Calculated properties

With GGA-PBEsol, we obtain for YHfZr3AlN2 (space group P3m1) (at 15 GPa) a change in volume of -9.774 %.
Calculations on Nb$_2$S$_5$ (space group Pmmn) with LDA yield a density of 3.350 g/cm³, a mean distance to the nearest neighbour of 2.259 Å, a lattice constant a of 4.594 Å, a lattice constant b of 15.08 Å, a lattice constant c of 4.954 Å and a shortest distance from Nb to another atom of 2.155 Å.
With GGA-PBE, we obtain for CaZnAsI (space group R3m) a formation energy of -1.0 eV/atom.
Measurements on C (diamond, Fd-3m) find a shear modulus of 533.4 GPa and a Young's modulus of 1000 GPa. With LDA, we obtain for rhombohedral graphite (C) (space group R$\bar{3}$m) (initial space group C2/m) an energy relative to the R-3m (form 1) structure of -4.36 meV/atom, a shear modulus (Hill average) of 121.4 GPa, a Young's modulus (Hill average) of 292.1 GPa, an elastic constant C11 of 1109 GPa, an elastic constant C12 of 199.4 GPa and an elastic constant C13 of -4.40 GPa.
Calculations on a sheet of Bi3SbS6 with GGA-PBEsol yield a mean distance to the nearest neighbour of 2.707 Å, a height between the outermost atoms of 6.576 Å, a lattice constant a of 3.952 Å, a lattice constant b of 6.870 Å and a mean distance from the S site to its first shell of neighbours of 2.818 Å.
Calculations on In$_3$Ga$_2$AlN$_6$ (space group P3m1) with GGA-PBEsol (remark: doubtful: the gap is so narrow that the bands may be inverted) yield an electron effective mass of 0.06 m_e.
Calculations on PbSiGe2 (space group Pmm2) (-0.8% uniaxial strain along [100]) with TPSS yield a density of states within about 0.2 eV of the Fermi level of 0.072 states/eV per atom.
Measurements on Bi2S3 (Pnma) find a smallest direct gap of 1.7 eV (electrodeposited film). Calculations on Bi$_2$S$_3$ (space group Pnma) (-2% [010] uniaxial strain) with HSE06 yield a calculated smallest direct gap of 1.927 eV.
With r²SCAN+D3(BJ), we obtain for InB$_7$N$_8$ (space group Imm2) a calculated band gap of 0.0 eV.
Measurements on MgTe2 (Pa-3) find a = 7.025 Å (diffraction). With GGA-PBE, we obtain for pyrite-type MgTe2 (space group Pa-3) a lattice constant a of 7.105 Å, a density of 5.175 g/cm³, a mean distance to the nearest neighbour of 2.851 Å, a shortest distance from Te to its first shell of neighbours of 2.790 Å and a longest distance from Te to its first shell of neighbours of 2.974 Å.
With GGA-PBE, we obtain for In$_2$YAlN$_4$ (space group P3m1) a bulk modulus of 127 GPa.
Calculations on Ta3VSe10 (space group Cm) with rSCAN yield a density of states within about 0.4 eV of the Fermi level of 0.460 states/eV per atom.
With GGA-PBE, we obtain for AgInSTe (space group P1) (ordered, space group P1, 58% unlike pairs) (remark: doubtful: the gap is so narrow that the bands may be crossed or inverted) a calculated band gap of 0.0 eV.
With GGA-PBEsol, we obtain for In2AlAs2Sb (space group P3m1) (at 6 GPa) a volume of 26 Å³/atom.
With GGA-PBEsol, we obtain for Ru$_2$Si (space group P6$_3$/mmc) (16 GPa) a volume of 12 Å³/atom.
Calculations on NbTa$_3$Si$_4$ (space group Pmmm) with PW91 (remark: doubtful: it includes the strain energy of another functional's geometry) yield a formation energy of -0.2 eV/atom.
Calculations on delafossite CuInO2 (space group R-3m) (+1.6% biaxial strain in the (11-20) plane) with GGA-PBEsol yield an energy relative to the unstrained cell of 5.582 meV/atom and a mean in-plane stress, positive in tension of 4.200 GPa.
Experiment gives ZrO2 (Fm-3m) a Young's modulus of 200 GPa (cubic, ceramic, 293 K), a C11 of 410 GPa (cubic, single crystal, Y2O3-stabilised, 4-20 wt% Y2O3), a C12 of 110 GPa (cubic, single crystal, Y2O3-stabilised, 4-20 wt% Y2O3) and a C44 of 60 GPa (cubic, single crystal, Y2O3-stabilised, 4-20 wt% Y2O3). Experiment gives ZrO2 (monoclinic, P21/c) a shear modulus of 96.3 GPa (polycrystal, 298 K). With LDA, we obtain for cubic ZrO$_2$ (space group Fm$\bar{3}$m) a shear modulus (Hill average) of 131.6 GPa, a Young's modulus (Hill average) of 341.8 GPa, an elastic constant C11 of 587.1 GPa, an elastic constant C12 of 131.3 GPa and an elastic constant C44 of 89.53 GPa.
Calculations on HfZrW$_2$Cr$_2$ (space group Imm2) (+1.6% [010] uniaxial strain) with GGA-PBEsol yield a density of states within about 0.2 eV of the Fermi level of 0.537 states/eV per atom, an energy relative to the unstrained cell of 3.169 meV/atom and a uniaxial stress, positive in tension of 3.919 GPa.
Calculations on KLaZr2O6 (space group I-42m) (-0.8% biaxial strain in the (001) plane) with GGA-PBE yield a strain normal to the (001) plane of 0.555 %.
With GGA-PBEsol, we obtain for HfSn$_3$O$_8$ (space group C222) ((001) biaxial strain, ε = -1.5%) (remark: doubtful) a hole mass (harmonic mean over directions) of 2.638 m_e.
In experiments on Cs2KCrF6 (Fm-3m), the volume is 18.25 Å³/atom (diffraction). Calculations on Cs$_2$KCrF$_6$ (space group Fm$\bar{3}$m) with PBE+U yield a volume of 19 Å³/atom.
With GGA-PBE, we obtain for Cd3SeTe2 (space group P3m1) (+1% uniaxial strain along [1-100]) a lattice constant a of 4.614 Å, a lattice constant c of 11.20 Å, a density of 5.440 g/cm³, a mean distance to the nearest neighbour of 2.775 Å, a shortest distance from Te to its first shell of neighbours of 2.840 Å and a longest distance from Te to its first shell of neighbours of 2.866 Å.
With GGA-PBE, we obtain for ScNi$_6$AsP$_3$ (space group P$\bar{6}$m2) a formation energy of -0.6 eV/atom.
With GGA-PBE, we obtain for Na$_2$BiSbO$_6$ (space group R3) (remark: doubtful) a hole mass (harmonic mean over directions) of 6.258 m_e.
With MACE-MPA-0 (machine-learned potential), we obtain for Y$_2$TaNbO$_8$ (space group C2) a shear modulus (Hill average) of 62.80 GPa, a Young's modulus (Hill average) of 164.1 GPa, a Poisson's ratio (Hill average) of 0.307, a longitudinal speed of sound in a polycrystal of 5.984 km/s, a transverse speed of sound in a polycrystal of 3.160 km/s and an elastic Debye temperature of 450.1 K.
Experimentally, GaSb (F-43m) has a band gap of 0.7 eV (zincblende, 300 K). Calculations on zincblende GaSb (space group F$\bar{4}$3m) with B3LYP+SOC (remark: doubtful: the run may have ended in a false, metastable or unconverged electronic or spin state) yield a calculated band gap of 0.0 eV.
With GGA-PBEsol, we obtain for NaCl-type HfC (-3% [001] uniaxial strain) (remark: without LO-TO splitting) a highest zone-center phonon of 548 cm-1.
With r²SCAN, we obtain for In2PAs (space group R3m) (remark: doubtful: it includes the strain energy of another functional's geometry) a formation energy of -0.4 eV/atom.
Calculations on AsGa$_2$AlN$_4$ (space group P$\bar{4}$2m) with SevenNet-l3i5 (machine-learned potential) yield an elastic constant C11 of 200.2 GPa, an elastic constant C12 of 124.9 GPa, an elastic constant C13 of 126.7 GPa, an elastic constant C33 of 205.3 GPa and an elastic constant C44 of -139.6 GPa.
Calculations on HfWSiPd (space group Pmmm) (at 5 GPa) with SevenNet-l3i5 (machine-learned potential) (remark: doubtful: it relaxed to a cell whose proportions differ from the given one's by over 8%; without LO-TO splitting) yield a highest zone-center phonon of 269 cm-1.
With PBE+D3(BJ), we obtain for InGaS2 (space group P63mc) (remark: doubtful) a static dielectric constant of 9.